Calculated properties

Calculations on MoZnBa₂O₆ (Fm-3m) (biaxially strained by -2.25% in the (001) plane) with DFT-PBEsol yield a volume of 12.9 Å3/atom.

Calculations on SnHf₃S₈ (P-3m1) (biaxially strained by +1% in the (0001) plane) with PBE+D3(BJ) yield a volume of 22.1 Å3/atom.

Calculations on Al₅CuNi₃Ru (P4mm) with DFT-PBEsol yield a volume of 12.3 Å3/atom.

Experiment gives unstrained TiO2 (P42/mnm) a volume of 10.39 Å³/atom (diffraction). With DFT (LDA), we obtain for rutile titanium dioxide (biaxially strained by +1.5% in the (110) plane) a volume of 10.4 Å3/atom.

Calculations on SnHfO₄ (I4₁/a) (P = 8 GPa) with SevenNet-l3i5 (machine-learned potential) yield a volume of 11.2 Å3/atom.

In experiments on unstrained Sn4Au (Aea2), the volume is 24.84 Å³/atom (diffraction). Calculations on eta-Sn₄Au (Ccce) (biaxially strained by +1% in the (001) plane) with DFT (r2SCAN) yield a volume of 25.8 Å3/atom.

With DFT-PBE, we obtain for W₂TaTi (Pmmm) a volume of 16.5 Å3/atom.

With PBE+U, we obtain for K2FeGaF7 (Imma) a volume of 15.2 Å3/atom.

As measured, VSe (P63/mmc) has a volume of 16.59 Å³/atom (diffraction). With MACE-MPA-0 (machine-learned potential), we obtain for VSe (vanadium monoselenide) (Cmcm) (remark: doubtful: it relaxed to a cell whose proportions differ from the given one's by over 8%) a volume of 17.9 Å3/atom.

In the lab, Ta (Im-3m) shows a volume of 18.06 Å³/atom (diffraction). Calculations on Ta (tantalum) (Im-3m) with DFT-PBE yield a volume of 18.3 Å3/atom.

Calculations on CdPbSe₂ (P-6m2) with DFT (LDA) yield a volume of 31.4 Å3/atom.

Experimentally, WO3 (P21/c) has a volume of 13.22 Å³/atom (diffraction). With PET-OMAD-S (machine-learned potential), we obtain for monoclinic WO3 (P21/c) a volume of 13.8 Å3/atom.

With PET-OMat-S (machine-learned potential), we obtain for NiAuPtFe (Pmmm) (P = 8 GPa) a volume of 13.2 Å3/atom.

With DFT-PBE, we obtain for KBiRu2O6 (P4/mmm) a volume of 12.5 Å3/atom.

With DFT-PBE, we obtain for Na₆CTe (P-6m2) a volume of 25.9 Å3/atom.

With MACE-MPA-0 (machine-learned potential), we obtain for ZrPbY₂O₆ (R32) a volume of 15.3 Å3/atom.